Calculated properties

| compound | space group | case | functional | remark | result | lab value |
|---|---|---|---|---|---|---|
| GaMn3C (100) | Pm-3m | - | PET-MAD, on structures that it relaxed and DFT didn't | on the Mn2C side of (100), nearest to Mn | energy barrier for H2(ads) dissociation from a machine learning force field (MLFF), with structures optimised by the same model 0.04 eV; energy of the H2 dissociation transition state, optimised and evaluated with a machine-learned interatomic potential -0.32 eV; H2 dissociation final-state energy EFS (adjacent fragments, ML potential energies and geometries) -1.14 eV | - |
| MgCd3S4 | P-43m | - | BEEF-vdW | - | total magnetic moment per atom 0.00 μB per atom | - |
| Si: silicon with 1 Au, 2 C and 2 H added, and 2 Si removed, structure 787bb4 | - | - | Our DFT code (PBEsol) | - | energy referenced to the starting point -3.37 eV | - |
| solid solution of 17 mol% AlAs in GaAs, Mg-doped at a level of 10^20.65 cm⁻³, after growth at 900 °C with anion share 0.7 | - | - | VASP (PBEsol with hybrid band edges) | - | log₁₀ of the free-hole density nh in cm⁻³ 19.19; log10 of the solubility limit in cm⁻³ 18.92; chemical potential excess over saturation 0.368 eV | - |
| zirconium tritelluride (ZrTe3) | P2_1/m | - | DFT (PBE) | - | ρ_calc 6.36 g/cm3; formation energy with respect to competing phases -4 meV atom⁻¹; cohesive energy 4.07 eV/atom; DOS at EF 0.33 per eV per atom | density 6970 kg/m³ |
| B20 AlPt | P2_13 | ISPIN = 1 | DFT (r2SCAN) | - | volume per atom 14.5 Å3/atom | - |
| AuMg2 | Pnma | - | DFT (r2SCAN) | - | ΔHf -0.52 eV/atom | - |
| PbTi2SnO6 | C2/m | - | r2SCAN+rVV10 | - | volume per atom 14.2 Å3/atom | - |
| CAN-type AlPO4 at 339 K and 8 bar | - | 10% CF4 in N2, emptied to 0.02 bar | Our DFT code (r2SCAN-D4) | - | delta loading 0.695 mmol/g | - |
| Sr2Mn2O5 | Pbam | - | r2SCANh | - | volume per atom 12.4 Å3/atom | volume 12.58 Å³/atom (diffraction) |
| MgLaSi (101) | Pnma | - | DFT (r2SCAN) | - | E_surf 0.94 J m-2 | - |
| Nd3Cu4Si4 | Immm | - | DFT (r2SCAN) | 4f moments left out | total magnetic moment per atom 0.00 μB per atom | - |